DFT results

ordered AlP0.5Sb0.5 (space group P3m1), (11-20) slab, 14.3-Å-thick slab
functional: LDA
remark: doubtful: it includes the strain energy of another functional's geometry
surface energy: 0.6 J/m²

ordered Cd0.5Zn0.5Te (space group P-4m2)
functional: HSE06
calculated widest gap near the Fermi level: 1.854 eV
calculated gap between filled and empty levels: 1.854 eV

InGa2Al2P5 (space group Cm)
functional: PBE
mean distance from P to its 4 nearest neighbours: 2.422 Å

RhCo (space group P6_3/mmc), (10-10) slab, 4.6-Å-thick slab
functional: PBE
surface energy: 1.9 J/m²

TaSTe (space group R3m), ultrathin sheet, number of layers: 3
functional: PBE+D3(BJ)
cleavage energy: 0.6 J/m²

3R-MoSSe (space group R3m), sheet, 2 layers
functional: r²SCAN
remark: doubtful
ionization potential: 4.6 eV

KAgBr2 (space group P-3m1), (10-10) slab, 14.7-Å-thick slab
functional: PBEsol
surface energy: 0.1 J/m²

ordered Hf0.5Zr0.5O2 (space group P2_1/c), (001) slab, 5.4-Å-thick slab
functional: HSE06@PBE
electron affinity: 2.7 eV

PdNi (space group R-3m)
functional: PBE
density of states within about 0.4 eV of the Fermi level: 1.482 states/eV per atom
spin polarisation near the Fermi level: -63.94 %
largest spin moment on one atom: 0.828 μB

Cd5ZnSe3Te3 (space group Cm), neutral V_Se (site 2 of 3), 36-atom supercell, elemental reference states
functional: SevenNet-0 (machine-learned potential)
defect formation energy: 2.5 eV

MoPt2-type VPt2 (space group Immm)
functional: PBE
volume: 15 Å³ per atom
observed: volume 14.39 Å³/atom (diffraction)

NaAgSc2Te3Se (space group P4/mmm)
functional: LDA
volume: 24 Å³ per atom

wurtzite InSb
functional: PBE
volume: 36 Å³ per atom
observed: InSb (F-43m): volume 33.98 Å³/atom (diffraction)

Ga2AlN3 (space group P3m1), (11-20) slab, 8.0-Å-thick slab
functional: PBE
electron affinity: 4.0 eV

hexagonal Ta5Si3, neutral V_Ta (8-fold site), 32-atom supercell
functional: PBE
density of states within about 0.4 eV of the Fermi level: 0.662 states/eV per atom

GeSb2SeTe3 (space group R3m), ultrathin sheet, 1-layer
functional: HSE06
calculated smallest direct gap: 0.545 eV

Zn4Sn3GeO12 (space group Cm)
functional: MACE-MPA-0 (machine-learned potential)
volume: 17 Å³ per atom

AgCuAl (space group Imm2), (100) slab, 4.5-Å-thick slab
functional: r2SCAN+rVV10
remark: doubtful: it includes the strain energy of another functional's geometry
surface energy: 1.6 J/m²

InAl3O6 (space group R3), Cd substituting for In, 1 in 4
functional: vdW-DF-C09
remark: doubtful
net spin moment of the cell: 0.000 μB
largest spin moment on one atom: 0.000 μB

Mg3Sc (space group Imm2)
functional: LDA
remark: doubtful: it includes the strain energy of another functional's geometry
energy of mixing from Sc and Mg in the P63/mmc structure: 21.82 meV/atom

AlB2P3 (space group P3m1)
functional: PBE
volume: 15 Å³ per atom

ordered Sn0.375Si0.625 (space group R3m), Al_Sn (site 1 of 3), 1/12 substitution
functional: SevenNet-0 (machine-learned potential)
substitution energy: -0.2 eV

ordered TiSi0.5Ge0.5 (space group P2/m)
functional: r²SCAN
density of states within about 0.4 eV of the Fermi level: 0.556 states/eV per atom

YAlO3 (space group R32), neutral V_O (next to 2 Al and 2 Y), 40-atom supercell, elemental reference states
functional: LDA
remark: doubtful: it includes the strain energy of another functional's geometry
defect formation energy: 7.2 eV